Computed values

Q: What does HSE06 give for tetragonal Bi2AlGa in P-4m2 (+2% uniaxial strain along [001])?
A: The theoretical bandgap is 0.0 eV.

Q: What does r2SCAN give for hexagonal ReMo2TiTe8 in P-6m2 (at 4 GPa)?
A: The theoretical bandgap is 0.0 eV.

Q: What does HSE06@PBE give for orthorhombic ZrHfPbBaO6 in Pmmm (+1% uniaxial strain along [010])?
A: The theoretical bandgap is 4.6 eV.

Q: What does r2SCAN give for CuRhAl in Pmmm (on the lattice of RuRhAl)?
A: The theoretical bandgap is 0.0 eV.

Q: What does r2SCAN give for monoclinic AlInO3 in Cm (-2.25% uniaxial strain along [001])?
A: The theoretical bandgap is 2.3 eV.

Q: What does PBE give for rhombohedral CdPbSeTe in R3m (on the lattice of PbHgSeTe) (remark: doubtful: so small a gap may close between the k-points)?
A: The theoretical bandgap is 0.1 eV.

Q: What does PBEsol give for orthorhombic Co2Sc3Ge3 in Cmcm (+2% biaxial strain in the (001) plane, other dimensions held)?
A: The theoretical bandgap is 0.0 eV.

Task: estimate the r2SCAN result for trigonal ScGdO3 in P3m1.
Answer: theoretical bandgap 3.9 eV

Q: What does HSE06@PBE give for Ag2TaNbO6 in R3?
A: The theoretical bandgap is 4.0 eV.

When ZnBa2TeO6 (12-layer polytype, R-3m) is measured, the band gap is 3.52 eV (powder, UV-visible absorption).
Task: estimate the HSE06@PBE result for cubic ZnBa2TeO6 in Fm-3m.
Answer: theoretical bandgap 2.4 eV

Task: estimate the r2SCAN+D3(BJ) result for a sheet of GaAgSSe.
Answer: theoretical bandgap 0.0 eV

Q: What does HSE06@PBE give for monoclinic SnGeSeTe in Pm (+5.4% shear strain between [100] and [010])?
A: The theoretical bandgap is 0.8 eV.

Q: What does HSE06@PBE give for trigonal Al2Ga3InN6 in P3m1 (-1.5% biaxial strain in the (0001) plane)?
A: The theoretical bandgap is 2.1 eV.

Q: What does HSEsol give for Cs2PbSnBr6 in I4/mmm?
A: The theoretical bandgap is 1.5 eV.

As measured, unstrained GaAs (F-43m) has a band gap of 1.4 eV (300 K).
Q: What does GW (G0W0 from PBE) give for wurtzite GaAs in P63mc (+1% biaxial strain in the (10-10) plane)?
A: The theoretical bandgap is 1.1 eV.

Q: What does GW (G0W0 from PBE) give for orthorhombic Cs2Se3 in Cmc2_1?
A: The theoretical bandgap is 1.8 eV.